Q: What does r²SCAN+D3(BJ)-ATM give for Cs2K2Cd4As3P (Cm)?
A: The formation energy is -0.51 eV/atom.

Q: What does GGA-PBEsol give for TiPdSi (P6₃mc)?
A: The elastic constant C33 is 189.9 GPa, the elastic constant C44 is 72.90 GPa, the Drude plasma energy (mean over directions) is 2.246 eV, the Drude plasma energy (in the basal plane) is 2.420 eV, the Drude plasma energy (along c) is 1.850 eV and the resistivity times mean free path, ρλ (mean over directions) is 29.60 10⁻¹⁶ Ω m².

Task: estimate the r2SCAN meta-GGA result for Zr2VMoGa2 (P-4m2).
Answer: volume 17.4 Å³/atom

Task: estimate the r2SCAN meta-GGA result for Ba2CdTeO6 (R-3) (+3.6% biaxial strain in the (0001) plane) (remark: without LO-TO splitting).
Answer: highest zone-center phonon 674 cm-1
In the lab, unstrained Ba2CdTeO6 (Fm-3m) shows a highest zone-centre phonon of 745 cm⁻¹ (powder, Raman).

Task: estimate the r2SCAN meta-GGA result for hexagonal close-packed titanium.
Answer: volume 17.3 Å³/atom
As measured, it has a volume of 17.64 Å³/atom (diffraction).

Task: estimate the DD-RSH-CAM result for Y₂TaNbO₈ (C2).
Answer: calculated band gap 6.37 eV

Task: estimate the HSE06 hybrid DFT result for InAl₃P₂SbAs (Amm2) (at 1.5 GPa).
Answer: calculated band gap 0.57 eV

Task: estimate the evGW0@r²SCAN result for SrC2 (P42/mnm).
Answer: calculated band gap 4.41 eV

Task: estimate the HSE06 hybrid DFT result for SrCaPtCu (F-43m) (on the lattice of SrCaPtAu).
Answer: lowest optical phonon at the zone centre (negative if imaginary) 49.55 cm⁻¹

Task: estimate the GGA-PBEsol result for NbNi (P4/mmm).
Answer: resistivity times mean free path, ρλ (mean over directions) 6.115 10⁻¹⁶ Ω m², resistivity times mean free path, ρλ (in the basal plane) 6.011 10⁻¹⁶ Ω m², resistivity times mean free path, ρλ (along c) 6.335 10⁻¹⁶ Ω m², Poisson's ratio (Hill average) 0.378, longitudinal speed of sound in a polycrystal 5.579 km/s and transverse speed of sound in a polycrystal 2.470 km/s

Task: estimate the HSE06 hybrid DFT result for Y₂VFeO₂Se₄ (C2/m) (remark: doubtful).
Answer: formation energy -1.98 eV/atom

Q: What does r2SCAN meta-GGA give for RuSi (ruthenium monosilicide) (P2₁/c) (using the CoSi cell parameters)?
A: The resistivity at 300 K is 17.9 μΩ cm.

Q: What does GGA-PBEsol give for In₃Al₃Sb₂As₄ (P3m1) (ε_biax = -2% in the (112̄0) plane)?
A: The energy relative to the unstrained cell is 7.836 meV/atom and the mean in-plane stress, positive in tension is -2.300 GPa.

Q: What does r2SCAN meta-GGA give for ZnSnSe₃ (R3̄)?
A: The hole mass (harmonic mean over directions) is 0.414 m_e.

Task: estimate the GGA-PBEsol result for LaAgOSe (P4/nmm) (+1% uniaxial strain along [001]).
Answer: energy relative to the unstrained cell 0.350 meV/atom and uniaxial stress, positive in tension 0.589 GPa

Q: What does PBEsol+U give for Rb₂CrF₅ (P4/mmm) ((001) biaxial strain, ε∥ = +4.5%, ε⊥ = 0)?
A: The magnetic moment is 0.00 μB/atom.

Q: What does r2SCAN meta-GGA give for Ti₂SnAsTe₂ (P4̄m2) (remark: doubtful: it includes the strain energy of another functional's geometry)?
A: The formation energy is -0.54 eV/atom.

Task: estimate the r2SCAN meta-GGA result for double perovskite Ba₂ScTaO₆.
Answer: volume 14.0 Å³/atom

Task: estimate the GW (G₀W₀@r²SCAN) result for CdHgZn₂Te₄ (P3m1).
Answer: calculated smallest direct gap 1.158 eV

Q: What does HSE06 hybrid DFT give for BaMgCu (P6̄m2) (remark: without LO-TO splitting)?
A: The highest zone-center phonon is 191 cm-1.

Q: What does DFT-LDA give for ScAgGa (Amm2)?
A: The calculated band gap is 0.00 eV.

Q: What does MACE-MPA-0 (machine-learned potential) give for AlIn₃Se₄ (Pm3̄m)?
A: The elastic Debye temperature is 201.9 K.

Task: estimate the PET-MAD-S 1.6 (machine-learned potential) result for Sr₂CdSb₂ (Cmc2₁).
Answer: volume 33.7 Å³/atom

Q: What does GGA-PBEsol give for CuSc₂InN (P4/mmm)?
A: The elastic constant C33 is 155.9 GPa, the elastic constant C44 is 79.31 GPa, the Drude plasma energy (in the basal plane) is 4.538 eV, the resistivity times mean free path, ρλ (mean over directions) is 12.88 10⁻¹⁶ Ω m², the resistivity times mean free path, ρλ (in the basal plane) is 12.36 10⁻¹⁶ Ω m² and the Poisson's ratio (Hill average) is 0.256.